Calculated properties

1. TaMo (Pm-3m): r2SCAN meta-GGA energy of formation -0.20 eV/atom
2. Hf$_{3}$TaGaC$_{3}$ (R3m): r2SCAN meta-GGA energy of formation -0.88 eV/atom
3. CuTe (P3m1): r2SCAN+D4 energy of formation -0.04 eV/atom; vs measured: CuTe (Pmmn): formation enthalpy -23.19 kJ/mol (powder, 298 K, high-speed emf)
4. Ga$_{4}$SnO$_{8}$ (C2/m): HSE06 hybrid DFT energy of formation -1.89 eV/atom
5. In$_{7}$Ga$_{8}$SbP$_{16}$ (C2), no spin: r2SCANh energy of formation -0.36 eV/atom
6. 6H-BaGeO$_{3}$: r2SCAN meta-GGA energy of formation -2.38 eV/atom
7. W$_{8}$O$_{25}$ (P-4): r2SCAN meta-GGA energy of formation -2.22 eV/atom
8. NdBCTe (Cmce): r2SCAN+rVV10 energy of formation -0.86 eV/atom
9. Ti$_{2}$Ge$_{2}$N (P6$_{3}$mc): r2SCAN meta-GGA energy of formation -0.81 eV/atom
10. TaRu (P2/m): r2SCAN meta-GGA energy of formation -0.43 eV/atom
11. BiIn$_{2}$AsO$_{6}$ (R3): HSEsol energy of formation -1.41 eV/atom
12. D019 Fe$_{3}$Sn (P6$_{3}$/mmc): r2SCAN meta-GGA energy of formation 0.06 eV/atom
13. Ga$_{2}$(CO$_{3}$)$_{3}$ (R-3c): HSE06 hybrid DFT energy of formation -1.50 eV/atom
14. orthorhombic LuF$_{3}$: r2SCAN meta-GGA energy of formation -4.39 eV/atom; vs measured: formation enthalpy -1701 kJ/mol (orthorhombic)
15. La$_{2}$Ta$_{2}$O$_{7}$Br$_{2}$ (C2/m): r2SCAN meta-GGA energy of formation -3.15 eV/atom
16. Ba$_{2}$V$_{2}$O$_{7}$ (C2/c): LAK energy of formation -3.09 eV/atom
17. ZrSi2-type HfGe$_{2}$: r2SCAN meta-GGA energy of formation -0.48 eV/atom
18. NbRuGe (Pnma): r2SCAN meta-GGA energy of formation -0.46 eV/atom
19. Ni$_{2}$Pt$_{3}$ (R-3m): r2SCAN meta-GGA energy of formation -0.05 eV/atom
20. ThAl$_{2}$Si$_{2}$ (P-3m1): r2SCAN meta-GGA energy of formation -0.34 eV/atom
21. Al$_{7}$TiMo$_{8}$O$_{24}$ (Pm): r2SCAN+U energy of formation -2.55 eV/atom
22. NaZr$_{8}$Al$_{2}$Bi$_{4}$N$_{4}$ (Pm): r2SCAN meta-GGA energy of formation -1.00 eV/atom
23. KC$_{3}$ON$_{4}$H (C2/c): PBE0 energy of formation -0.43 eV/atom
24. Y2CoOs3Si4 (P42/mcm): r2SCAN meta-GGA energy of formation -0.78 eV/atom
25. Ca$_{4}$Ir$_{2}$Si (P4/mmm): r2SCAN meta-GGA energy of formation -0.28 eV/atom
26. Pb8Tb18TiI18 (Cm): r2SCAN+rVV10 energy of formation -1.17 eV/atom
27. Li3Cu4O8 (P-1): r2SCAN meta-GGA energy of formation -1.03 eV/atom
28. W$_{2}$Be (I4/mcm): r2SCAN meta-GGA energy of formation -0.10 eV/atom
29. La$_{3}$GdO$_{4}$Cl$_{4}$ (Pmm2): r2SCAN meta-GGA energy of formation -3.47 eV/atom
30. ThTc2 (P63/mmc): r2SCAN meta-GGA energy of formation -0.13 eV/atom
31. Sr$_{16}$OsW$_{7}$O$_{40}$ (P1): r2SCANh energy of formation -2.85 eV/atom
32. Na$_{7}$EuGa$_{6}$AlGe$_{5}$O$_{24}$(BH$_{4}$)$_{2}$ (P1): r2SCAN meta-GGA energy of formation -1.75 eV/atom